crystal & symmetry & method & maximum local magnetic moment [μ_B] & spontaneous magnetization [T] & energy advantage of parallel spin alignment over the best alternative arrangement [meV per magnetic atom] & measured \\
\hline
lithium manganese(III) oxide & Cm & r2SCAN & 3.19 & 0.00 & -85 & LiMnO2 (Pmmn): ordered moment 3.69 μB (for Mn, at 11 K, by neutron diffraction, on a powder) \\